First-principles data

tetragonal NbSiSb (P4/nmm)
functional: DFT (PBEsol)
smallest principal value of the phonon-limited resistivity tensor at 300 K: 17.23 μΩ·cm
ratio of the largest to the smallest principal resistivity: 1.17
ρ_ph(77 K) from Ziman's resistivity formula: 2.05 μΩ·cm
temperature coefficient of the phonon-limited resistivity at 300 K: 0.39 % per K
Drude relaxation time at 300 K: 46.1 fs
plasma frequency (PBEsol): 2.42 eV

orthorhombic AgCdVO4 (Fdd2)
functional: DFT (r2SCAN)
net magnetization: 0.0 μB per atom

CsPdTlP2 (Cmcm)
functional: r²SCAN, of the electrons alone, at long wavelengths
birefringence: 1.066
refractive index: 3.791

tetragonal Na3Li5Si2O8 (I4_1)
functional: DFT (r2SCAN)
optical dielectric constant: 2.46
lowest optic-mode frequency ω_opt,min: 74 cm⁻¹
highest Γ-point phonon frequency including LO–TO splitting: 992 cm⁻¹
polar coupling factor 1/ε(∞) − 1/ε(0): 0.282

cubic LiY2Ga (Fm-3m)
functional: DFT (PBEsol)
E_f: -0.4 eV per atom

tetragonal ZnAuVO4 (I-4)
functional: DFT (r2SCAN)
mass density: 5.88 g/cm3
energy relative to competing phases: 205 meV per atom
cohesive energy E_c: 4.57 eV per atom

monoclinic CsTlTeO3 (P2_1/c)
functional: r²SCAN+rVV10
E_f: -1.3 eV per atom

orthorhombic BaAsH (Cmcm)
functional: isotropic Eliashberg theory in PBEsol
superconducting T_c within the isotropic approximation to Eliashberg theory: 3.5 K

HfTiMo (Cmcm)
functional: DFT (r2SCAN)
net magnetization: 0.0 μB per atom

orthorhombic selenious anhydride (P2_12_12_1)
functional: DFT (r2SCAN)
calculated E_g^dir: 3.82 eV

AuCrSe4 (P2/m)
functional: DFT (r2SCAN)
mass density: 6.89 g/cm3
energy relative to competing phases: -15 meV per atom
cohesive energy E_c: 3.24 eV per atom

hexagonal hafnium(III) nitride (P6_3/mmc)
functional: DFT (r2SCAN)
E_f: -1.9 eV per atom
measured: HfN (cubic, Fm-3m): formation enthalpy = -373.6 kJ/mol (298 K)

rhombohedral NaCu4P2 (R-3m)
functional: r²SCAN+rVV10
E_f: -0.2 eV per atom

tetragonal LiCdIn2 (I4/mmm)
functional: the learned potential PET-MAD, at its own relaxed structure and not DFT's
MLIP-relaxed volume: 21.68 A^3/atom
MLFF formation energy at the MLFF-optimized geometry: -0.189 eV per atom
E_hull (ML potential only, no DFT relaxation): 9 meV per atom

enargite Cu3AsS4
functional: DFT (r2SCAN)
calculated E_g^dir: 0.16 eV
measured: smallest direct gap = 1.44 eV (optical and photocurrent spectra)

rhombohedral Li2BaMg2Ge2 (R-3m)
functional: DFT (r2SCAN)
mass density: 3.59 g/cm3
energy relative to competing phases: -15 meV per atom
cohesive energy E_c: 2.85 eV per atom
density of states at the Fermi level: 0.05 per eV per atom